| formula | symmetry | system | observed | theory | remark | result |
|---|---|---|---|---|---|---|
| V2Si2O7 | C2/m | B substituting for Si, 1 in 6 | - | PBEsol | - | substitution energy 0.8 eV |
| B2PAs | Cm, No. 8 | S_P defect, +1.2% biaxial strain in the (10-10) plane (cubic {211}), 1 in 9 substituted | - | WC | doubtful: it includes the strain energy of another functional's geometry | substitution energy 1.7 eV |
| SnCd3TeSe3 | Fmm2, No. 42 | - | - | r2SCAN | - | volume per atom 25 Å3/atom |
| Ba6In4O10TeSe | I4/mmm | - | - | PBEsol | - | ΔEf -2.1 eV per atom |
| (010) AgAl3 surface | Pmmn, No. 59 | film 8.0 angstroms in thickness | - | PET-OMAD-S (machine-learned potential) | - | surface energy 1.1 J m-2 |
| Ba2TaRuO6 | Fm-3m | Sb substituting for Ta, 1 in 4 | - | r²SCAN+D3(BJ) | - | N(E) within ~0.4 eV of EF 0.254 states/eV per atom; spin polarization ratio near the Fermi energy -77.46 %; net spin magnetisation per cell 4.017 μB; maximum atom-resolved spin moment 0.729 μB |
| Li5PS4Cl2 | Amm2, No. 38 | Bi_S defect (4-fold site), with 25% bismuth | - | r2SCAN | doubtful | net spin magnetisation per cell 1 μB |
| CaBiO2Br | P21/m, No. 11 | - | - | PBEsol | - | effective mass of electrons 0.65 m_e |
| NaCaYF6 | P3 | neutral F interstitial, 27-atom cell, from the pure elements | - | MS1 | doubtful: it includes the strain energy of another functional's geometry | defect formation energy 0.9 eV |
| Li3NbO4 | Pmn21 | (110) surface, 8.5 Å film | - | rev-vdW-DF2 | doubtful: it includes the strain energy of another functional's geometry | surface energy 0.6 J m-2 |
| CsCu3O2 | P-3m1, No. 164 | Mn_Cu defect, 1 of 18 replaced | - | HSE06 | - | length of lattice vector a 5.327 angstrom; cell parameter along the c axis 5.627 angstrom; avg. dopant–NN distance (2 neighbors) 1.870 angstrom; per-atom volume change ΔV/V0 1.967 % |
| CuSO4 | - | sheet | - | HISS | doubtful | computed largest spacing between adjacent energy levels near the Fermi level 4.552 eV |
| ZnCdHg2S3Se | Pm, No. 6 | - | - | PBEsol | - | ΔEf -0.4 eV per atom |
| B2 CoAl | Pm-3m, No. 221 | - | - | r2SCAN | - | N(E) within ~0.4 eV of EF 0.444 states/eV per atom |
| (100) HfTiZnGa surface | I-4m2, No. 119 | film 4.1 angstroms in thickness | - | r2SCAN | - | surface energy 1.8 J m-2 |
| CsHgInCl6 | P312, No. 149 | - | - | PET-OMat-S (machine-learned potential) | - | lowest optical-branch frequency at the BZ center (negative for an imaginary mode) 35.07 cm^-1 |
| Cu2ZnGa2Se3S2 | Cm, No. 8 | - | - | MACE-MPA-0 (machine-learned potential) | - | bulk elastic modulus 61 GPa |
| In6Ga2PtO8 | Fm-3m, No. 225 | Cd_In defect, 1 of 12 replaced | - | r2SCAN | - | length of lattice vector a 10.04 angstrom; avg. dopant–NN distance (5 neighbors) 2.377 angstrom; per-atom volume change ΔV/V0 0.318 % |
| Ta2Co2Al | P4/mbm, No. 127 | - | - | r2SCAN | - | volume per atom 14 Å3/atom |
| Ni4CuAuAl10 | C2 | - | - | LDA | doubtful: it includes the strain energy of another functional's geometry | ΔEf -0.3 eV per atom |
| RbK2I3 | P-3m1 | - | - | r2SCAN | - | mh* (harmonic average over directions) 1.148 m_e |
| post-perovskite MgGeO3 | - | P_Ge defect, 1 of 6 replaced | undoped MgGeO3 (Pbca): optical gap = 5.68 eV (polycrystal, 295 K, diffuse reflectance) | HSE06 | - | computed largest spacing between adjacent energy levels near the Fermi level 4.042 eV; computed HOMO-LUMO energy gap ΔEHL 0.000 eV |
| (010) WCoPt surface | Imm2, No. 44 | film 9.2 angstroms in thickness | - | LDA+SOC | - | net spin moment 0.2 Bohr magnetons per atom |
| (110) BaTiO3 surface | C2/c, No. 15 | film 15.1 angstroms in thickness | BaTiO3 (phase not stated): electron affinity = 3.82 eV (conduction band minimum relative to vacuum) | optPBE-vdW | - | electron affinity χ 2.1 eV |
| ZnWN2 | P63mc | Ta substituting for W, 1 in 8 | - | r2SCAN | - | length of lattice vector a 2.941 angstrom; cell parameter along the c axis 11.44 angstrom; avg. dopant–NN distance (6 neighbors) 2.139 angstrom; per-atom volume change ΔV/V0 0.835 % |
| ScGeTe | P4/nmm, No. 129 | - | - | AM05 | - | N(E) within ~0.2 eV of EF 0.474 states/eV per atom |
| (001) Rh2Ni3 surface | Immm, No. 71 | film 19.2 angstroms in thickness | - | HSE06 | doubtful: it includes the strain energy of another functional's geometry | surface energy 1.3 J m-2 |
| LiMgBN2 | I-4m2 | (100) surface, 11.3 Å film | - | rMS-RPBEl | - | E_vac − E_VBM 4.6 eV |
| Li4Sr3Si2N6 | C2/m, No. 12 | C_N defect (7-fold site), 1 of 18 replaced | - | LDA | - | net spin magnetisation per cell 1 μB; maximum atom-resolved spin moment 0.289 μB |
| (100) SrScIn surface | P4/nmm, No. 129 | film 9.8 angstroms in thickness | - | rMS-RPBEl | - | electron affinity χ 2.8 eV |
| MgLaCuGa2 | I-4m2, No. 119 | Cd_Mg defect, 1 of 5 replaced | - | r2SCAN | - | length of lattice vector a 4.323 angstrom; cell parameter along the c axis 10.94 angstrom; avg. dopant–NN distance (4 neighbors) 2.623 angstrom; per-atom volume change ΔV/V0 -0.015 % |
| Sc3HfAl8 | R3m, No. 160 | Mg_Sc defect (next to 12 Al, 1 Hf and 3 Sc), 1 of 12 replaced | - | r²SCAN+SOC | doubtful: it includes the strain energy of another functional's geometry | substitution energy 1.6 eV |